First-principles data

CoNi₂Ge₆ (space group Immm, no. 71) / DFT (LDA) / DOS near EF (about ±0.2 eV) 0.358 states/eV per atom
AuGaOS (space group P3m1, no. 156) / DFT (r2SCAN) / DOS near EF (about ±0.2 eV) 0.449 states/eV per atom / average vF 2.410 10⁵ m/s
fcc elemental iron (space group Fm-3m, no. 225) / LDA (VWN) (remark: not the ground state) / DOS near EF (about ±0.2 eV) 1.818 states/eV per atom / average vF 3.461 10⁵ m/s / highest spin magnetic moment among all atomic sites 0.000 Bohr magnetons [experiment: ordered moment 0.7 μB (γ, for Fe, neutron diffraction)]
NbPtS₄ (space group P2/m, no. 10), at 2 GPa / DFT (LDA) / DOS near EF (about ±0.2 eV) 0.623 states/eV per atom
Ba₂TiTaO₆ (space group P4/mmm, no. 123), under uniaxial strain of +2.4% in the [001] direction / DFT-PBE / DOS near EF (about ±0.2 eV) 0.244 states/eV per atom
Ge₂BiGaTe₅ (space group P3m1, no. 156), under uniaxial strain of +2% in the [1-100] direction / DFT (LDA) (remark: doubtful: the cells may differ in a second way, such as a distortion that only some of them made, so their differences needn't come from the stated change) / DOS near EF (about ±0.2 eV) 0.340 states/eV per atom
Ti2SnCN2 (space group P3m1) / DFT-PBEsol / DOS near EF (about ±0.2 eV) 0.243 states/eV per atom
Hf₂AlTiC₄ (space group Pmmm, no. 47), under uniaxial strain of +1% in the [100] direction / BLYP / DOS near EF (about ±0.2 eV) 0.334 states/eV per atom
hcp titanium / RPBE / DOS near EF (about ±0.2 eV) 1.026 states/eV per atom / average vF 2.829 10⁵ m/s
Ta₃SnS₈, freestanding sheet / DFT-PBEsol (remark: doubtful) / DOS near EF (about ±0.2 eV) 0.451 states/eV per atom
CaRuO₂S (space group P4/mmm, no. 123) / DFT-PBE / DOS near EF (about ±0.2 eV) 0.558 states/eV per atom
LiCo4PBi2 (space group P4/mmm) / DFT-PBE / DOS near EF (about ±0.2 eV) 1.090 states/eV per atom
InNaO (space group P4/mmm, no. 123), (001) biaxial strain, ε = -1.5% / revTPSS / DOS near EF (about ±0.2 eV) 0.220 states/eV per atom / average vF 5.582 10⁵ m/s
FeB-type titanium monosilicide (space group Pnma, no. 62), (100) biaxial strain, ε = -2.4% / DFT-PBE / DOS near EF (about ±0.2 eV) 0.323 states/eV per atom / E(ε) − E(0) 16.64 meV per atom / direction-averaged in-plane stress σip (positive for tension) -7.018 GPa
Mn2GaAl2Ge (space group P4mm), +1.6% biaxial strain in the (001) plane / DFT-PBEsol / DOS near EF (about ±0.2 eV) 0.362 states/eV per atom / DOS spin polarization near EF -12.98 % / highest spin magnetic moment among all atomic sites 2.037 Bohr magnetons
B2 ruthenium monoaluminide (space group Pm-3m, no. 221) / DFT-PBE / DOS near EF (about ±0.2 eV) 0.813 states/eV per atom / average vF 5.454 10⁵ m/s / G_VRH 106.4 GPa / isotropic Young's modulus in the Voigt–Reuss–Hill (VRH) scheme 272.1 GPa / elastic stiffness coefficient c11 315.6 GPa / elastic stiffness coefficient c12 149.2 GPa [experiment: shear modulus 106 GPa (polycrystal, experimental column of Table 8), Young's modulus 271 GPa (polycrystal, experimental column of Table 8)]
Ga₃Al₂N₂Sb₃ (space group Imm2, no. 44) / PBE+D3 / DOS near EF (about ±0.2 eV) 0.151 states/eV per atom / G_VRH 37.47 GPa / isotropic Young's modulus in the Voigt–Reuss–Hill (VRH) scheme 95.70 GPa / Poisson's ratio νH in the Hill approximation 0.277 / isotropic aggregate VP 4.807 km/s / transverse acoustic velocity vT in polycrystalline form 2.669 km/s
In₄P₂NSb (space group R3m, no. 160), (0001) biaxial strain, ε = +1% / DFT-PBEsol / DOS near EF (about ±0.2 eV) 0.126 states/eV per atom / E(ε) − E(0) 1.590 meV per atom / direction-averaged in-plane stress σip (positive for tension) 1.099 GPa
Nb2W2Mo (space group C2/m), -2% biaxial strain in the (001) plane / rSCAN / DOS near EF (about ±0.2 eV) 0.481 states/eV per atom
ScTi₃C₄ (space group Cmmm, no. 65), (010) biaxial strain, ε = -3% / DFT-PBEsol / DOS near EF (about ±0.2 eV) 0.248 states/eV per atom / E(ε) − E(0) 36.90 meV per atom / direction-averaged in-plane stress σip (positive for tension) -19.88 GPa
Mg₂Al₅ (space group I4/mmm, no. 139), under uniaxial strain of +1.2% in the [110] direction / DFT-PBEsol / DOS near EF (about ±0.2 eV) 0.388 states/eV per atom / E(ε) − E(0) 0.347 meV per atom / stress along the uniaxial loading direction (positive for tension) 0.961 GPa
NbSbBr (space group P-6m2), +1% biaxial strain in the (0001) plane, other dimensions held / DFT (LDA) / DOS near EF (about ±0.2 eV) 0.689 states/eV per atom
B8 aluminium arsenide / PBE+D3(BJ) / DOS near EF (about ±0.2 eV) 0.197 states/eV per atom / average vF 6.639 10⁵ m/s
Mn₆ZnGeC₂ (space group P4/mmm, no. 123), +1.5% strain along [001], no Poisson relaxation / DFT (LDA) / DOS near EF (about ±0.2 eV) 0.853 states/eV per atom / DOS spin polarization near EF -21.35 % / highest spin magnetic moment among all atomic sites 1.651 Bohr magnetons / E(ε) − E(0) 3.499 meV per atom / stress along the uniaxial loading direction (positive for tension) 7.058 GPa
Cu2SSe (space group P3m1) / WC / DOS near EF (about ±0.2 eV) 0.747 states/eV per atom
Th₂Cu (space group I4/mcm, no. 140), fixed Th₂Au cell / r2SCAN+rVV10 / DOS near EF (about ±0.2 eV) 1.192 states/eV per atom
WMoCo₃Ru₃ (space group P-6m2, no. 187) / DFT-PBEsol / DOS near EF (about ±0.2 eV) 0.828 states/eV per atom
BaSrCr₂O₆ (space group Fm-3m, no. 225), fixed BaSrMo₂O₆ cell / DFT-PBE / DOS near EF (about ±0.2 eV) 0.780 states/eV per atom / DOS spin polarization near EF 100 % / highest spin magnetic moment among all atomic sites 1.915 Bohr magnetons
LaCu₂ (space group P6/mmm, no. 191) / PBE+D3 / DOS near EF (about ±0.2 eV) 0.582 states/eV per atom / average vF 5.596 10⁵ m/s
NbSiP (space group P4/nmm), on the lattice of NbSiAs / DFT-PBEsol / DOS near EF (about ±0.2 eV) 0.257 states/eV per atom / G_VRH 74.33 GPa / isotropic Young's modulus in the Voigt–Reuss–Hill (VRH) scheme 188.4 GPa / elastic stiffness coefficient c11 268.7 GPa / elastic stiffness coefficient c12 67.65 GPa / elastic stiffness coefficient c13 57.92 GPa
HfTe2 (space group P-3m1) / PBE+D3(BJ) / DOS near EF (about ±0.2 eV) 0.295 states/eV per atom / average vF 5.130 10⁵ m/s
Sr2Cd4TlIn (space group R-3m) / DFT-PBEsol / DOS near EF (about ±0.2 eV) 0.392 states/eV per atom